First-principles data

Calculations on L21 Pd2TiIn with SCAN yield a lattice parameter a of 6.374 Å. In experiments on Pd2TiIn (Fm-3m), a = 6.365 Å.